crystal, symmetry, case, functional, remark, result, measured
HgCd4S5, I-4m2, -, PBEsol, -, electron band mass 0.08 m₀, -
titanium arsenide, P63/mmc, +1.5% uniaxial strain along [11-20], PBEsol, -, volume per atom 16.9 A^3/atom, -
Cu4BaAs2, R-3m, -, LDA, -, volume per atom 16.9 A^3/atom, volume = 18.09 Å³/atom (diffraction)
CdMg3O4, Pmmm, +1.5% uniaxial strain along [100], r2SCAN, -, static dielectric constant 17.5, -
Au2ScBa, P4/mmm, -, HSE06, -, bulk modulus B 58 GPa, -
Zr2N, R-3m, -, WC, -, calculated electronic band gap 0.00 eV, -
Ga3AuMg2, Pmm2, -, WC, doubtful, electronic density of states near the Fermi level (within about 0.2 eV) 0.315 states/eV per atom, -
Cs3KLi2P2, Pm, +3.38% shear strain between [001] and [010], r2SCAN, -, average distance from each atom to its closest neighbor 2.992 Å; shortest Cs–neighbor distance in the first coordination shell 3.578 Å; maximum first-shell Cs–neighbour separation r_max 4.637 Å, -
WGaScO6, P-31c, -, HSE06, -, E_form -2.40 eV atom⁻¹, -
L12 AlCu3, -, -, r2SCAN, -, elastic constant C44 100.4 GPa; ν_VRH 0.348, -
GaGe2Sb, I-42d, at 6 GPa, HSE06, -, calculated electronic band gap 0.68 eV, -
Au3Pt2, R-3m, +2% biaxial strain in the (0001) plane, HSEsol, -, volume per atom 16.3 A^3/atom, -
ZnCuAgSr, R3m, -, r2SCAN, -, crystallographic density Dx 5.999 g/cm3; average distance from each atom to its closest neighbor 2.712 Å; unit-cell parameter a 4.402 Å; unit-cell parameter c 16.05 Å; mean distance between the silver site and the 6 closest atoms 2.663 Å, -
SnZnCu4, F-43m, -, PBEsol, without LO-TO splitting, ω_max(Γ) 339 cm^-1, -
Al2GaAs3, Immm, -, SCAN, doubtful: it includes the strain energy of another functional's geometry, E_form -0.15 eV atom⁻¹, -
In3Al3SbAs5, Cm, -, BEEF-vdW, -, E_form -0.13 eV atom⁻¹, -
LuTi2AlGa3, Fmm2, -, OFR2, -, "electronic density of states near the Fermi level (within about 0.4 eV) 0.774 states/eV per atom; E_mix (ref. LuTi2Ga4 and LuTi2Al4, both I4/mmm) -2.088 meV/atom", -
tungsten dinitride, Fd-3m, +3.6% biaxial strain in the (001) plane, PET-OMAD-S (machine-learned potential), -, "mean κ_lat (T = 300 K) 6.688 W/m-K; κL perpendicular to c at 300 K 7.175 W/m-K; κL,c(300 K) 5.715 W/m-K; lattice thermal conductivity (κxx + κyy + κzz)/3 at 300 K with one isotope per element 6.703 W/m-K", -
SnAgCuY2, Pm, -, HISS, -, volume per atom 22.8 A^3/atom, -
In6GaNAs6, R3m, -, PET-OMAD-S (machine-learned potential), -, E_form -0.02 eV atom⁻¹, -
Sn2Pb3S4Se, R3m, -, PET-OMAD-S (machine-learned potential), -, volume per atom 25.4 A^3/atom, -
Mo2WVSi8, P4/mmm, -, PET-OMat-S (machine-learned potential), -, elastic constant C44 173.8 GPa; ν_VRH 0.189; longitudinal sound speed in the polycrystalline material 7.754 km/s; transverse elastic wave velocity in the polycrystal 4.803 km/s; ΘD (elastic) 663.5 K, -
Zr3HfS3Se5, P3m1, -, HISS, -, calculated direct band gap 2.099 eV, -
lead(II) iodide, Cmc21, -, rVV10, -, volume per atom 42.8 A^3/atom, PbI2 (R-3m): volume = 41.84 Å³/atom (diffraction)